Simulation summary

Q: What does PET-MAD-S 1.6 (machine-learned potential) give for hexagonal sodium diselenide (P-62m, #189)?
A: The volume per atom is 25.9 Å3/atom.

Task: estimate the r2SCAN meta-GGA result for monoclinic Al2B4As3P3 (Cm, #8).
Answer: volume per atom 15.5 Å3/atom

Q: What does rev-vdW-DF2 give for orthorhombic Ti2NbAl9 (Fmmm, #69)?
A: The volume per atom is 16.0 Å3/atom.

Q: What does DFT (PBEsol) give for wurtzite-stannite copper cadmium germanium sulfide (Pmn2_1, #31)?
A: The volume per atom is 19.3 Å3/atom.
Experiment gives it a volume of 19.85 Å³/atom (diffraction).

Task: estimate the LAK result for rhombohedral PtIn (R-3m, #166).
Answer: volume per atom 18.7 Å3/atom

Task: estimate the r2SCAN meta-GGA result for rhombohedral barium germanate (R-3, #148) (+1% (11-20) biaxial strain).
Answer: volume per atom 14.3 Å3/atom

Task: estimate the EAM (force field) result for tetragonal Ni5PdCu2 (I4/mmm, #139).
Answer: volume per atom 11.7 Å3/atom

Task: estimate the r2SCAN meta-GGA result for orthorhombic Sc2In3AlN6 (Cmmm, #65).
Answer: volume per atom 11.6 Å3/atom

Task: estimate the PET-OMat-S (machine-learned potential) result for monoclinic HfZrTiN3 (C2, #5).
Answer: volume per atom 11.2 Å3/atom

Task: estimate the r2SCAN meta-GGA result for rhombohedral B4N2PAs (R3m, #160).
Answer: volume per atom 9.2 Å3/atom

Q: What does optPBE-vdW give for rhombohedral Pb2Sn2S3Se (R-3m, #166)?
A: The volume per atom is 27.2 Å3/atom.

Q: What does WC give for trigonal In2Ga4PBi5 (P3m1, #156)?
A: The volume per atom is 32.1 Å3/atom.